Computed values

rocksalt AgBr, crystal structure from r2SCAN with D4 dispersion by r2SCAN => electronic permittivity 5.29 [observed: electronic permittivity 4.68 (low temperature)]
NdScO$_{3}$ (space group Pnma) by r2SCAN => electronic permittivity 4.53
perovskite KMgF$_{3}$ by PBEsol => electronic permittivity 2.12 [observed: electronic permittivity 1.85 (single crystal, infrared reflectivity at room temperature)]
rock-salt SrO (space group Fm-3m) by PBE+D3 => electronic permittivity 3.80 [observed: electronic permittivity 3.31 (NaCl type)]